Calculated properties

| compound | space group | case | measured | theory | remark | result |
|---|---|---|---|---|---|---|
| V<sub>3</sub>Rh<sub>5</sub> | Amm2 | - | - | r2SCAN meta-GGA | - | volume 13.4 Å³/atom |
| Fe<sub>2</sub>CoNi<sub>3</sub> | P-3m1 | (11-20) facet, thickness t = 6.2 Å | - | HSE06 hybrid DFT | doubtful: the cells may be in different spin or electronic states, so their differences needn't come from the stated change | work function 4.06 eV |
| AuAg<sub>4</sub>In<sub>7</sub> | Amm2 | V<sub>Ag</sub><sup>×</sup>, periodic cell with 24 atoms | - | HSE12s | - | density of states within about 0.4 eV of the Fermi level 0.350 states/eV per atom |
| Ga<sub>4</sub>Al<sub>2</sub>PSb<sub>2</sub>As<sub>3</sub> | P1 | - | - | r2SCAN meta-GGA | - | mean electron mass 0.10 m_e |
| NaAuSe<sub>2</sub> | P2<sub>1</sub>/c | - | volume 23.74 Å³/atom (diffraction) | r2SCAN meta-GGA | - | volume 24.3 Å³/atom |
| Y<sub>2</sub>InN | Cmcm | (110) facet, thickness t = 10.3 Å | - | HSE06 hybrid DFT | - | work function 3.06 eV |
| Ba<sub>5</sub>Ag<sub>2</sub>Sn | Fmmm | Ag<sub>i</sub><sup>×</sup>, supercell size: 32 atoms, reference: pure elements | - | r2SCAN meta-GGA | - | defect formation energy 0.39 eV |
| CaFe<sub>2</sub>Si<sub>2</sub> | Fmmm | - | - | DFT (PBEsol) | - | density of states within about 0.4 eV of the Fermi level 0.881 states/eV per atom; spin polarisation near the Fermi level -37.82 %; largest spin moment on one atom 0.728 μB |